First-principles data

formula  space group  functional  volume [Å³ per atom]  observed
Tl2CeBr5  Pnma  r²SCAN+U  33.2  -
GeV2O6  P-1  r²SCAN+U  10.3  -
AgGaGeSe4  I-4  r²SCAN+rVV10  25.4  -
HfTa2C3  Immm  r2SCAN  11.5  -
PbAs2O6  P-31m  r2SCAN  12.7  -
Cu2ZnSnTe2Se2  C2  r²SCAN+rVV10  25.4  -
AgZn2GaSe4  Pm  r2SCAN  24.0  -
NaBe4SbO7  P6_3mc  r2SCAN  8.7  volume 8.89 Å³/atom (diffraction)
Ag2RuF6  C2/m  r2SCAN  14.7  -
CaSb2F8  C2/m  r²SCAN+rVV10  15.5  -
RbSmSe2  R-3m  r²SCAN+rVV10  31.3  volume 31.26 Å³/atom (153 K, diffraction)
Sr6YRh(BO3)6  R-3  r2SCAN  12.3  -
SrCrTeO6  P-31c  r2SCAN  13.6  -
AgPO4  C2/c  r2SCAN  13.7  -
BaSi2S5  Fd-3m  r²SCAN+rVV10  24.9  -
Y2Be2SiO7  P-421m  r2SCAN  10.5  volume 10.50 Å³/atom (diffraction)